Computed values

r2SCAN gives Au4Hg9 (I-43m) a density of 14.91 g/cm³, a cohesive energy of 1.28 eV/atom and a states at Fermi level of 0.399 per eV per atom.

r2SCAN predicts that Y2MoO3(SeO3)3 (P-1) has a volume of 13.2 Å³ per atom. In the lab, it shows a volume of 13.04 Å³/atom (298 K, diffraction).

r2SCAN predicts that Magnéli phase Ti7O13 (remark: the magnetic order is undecided) has a net magnetic moment of 0.05 μB per atom.

r2SCAN predicts that lanthanum yttrium iridium antimonide (La4YIrSb2) (Pnma) (nonmagnetic calculation) has a density of 7.36 g/cm³, a cohesive energy of 5.07 eV/atom and a states at Fermi level of 0.754 per eV per atom.

r2SCAN gives Mg2Ag6Al intermetallic (P42/mnm) a formation energy of -0.13 eV per atom.

HSE06 with spin-orbit coupling where it matters, over all directions gives hexagonal gadolinium indate (carriers: electrons) (remark: without spin-orbit coupling) a mean electron effective mass of 0.39 electron masses.

PBEsol gives the (301) surface of Ti2AuBe2 (P4/mbm) a work function of 4.19 eV.

HSE06+D3 predicts that NaYHgS3 (Cmcm) has a volume of 22.3 Å³ per atom.

r2SCAN predicts that ZrNb2Al4 intermetallic (I4/mmm) has a volume of 17.6 Å³ per atom.

r2SCAN+rVV10 gives the (110) surface of cubic Laves phase lanthanum dialuminide (Fd-3m) a surface energy of 1.33 J/m².

a fit to the RPA's screening (on r2SCAN's bands) predicts that HfSeS (P3m1) has an inverse range of the screening of 1.27 Å⁻¹.

r2SCAN gives the (11-20) surface of calcium iridium oxide (Ca4IrO6) (R-3c) an adsorption energy of whole H2 in r2SCAN of -0.12 eV.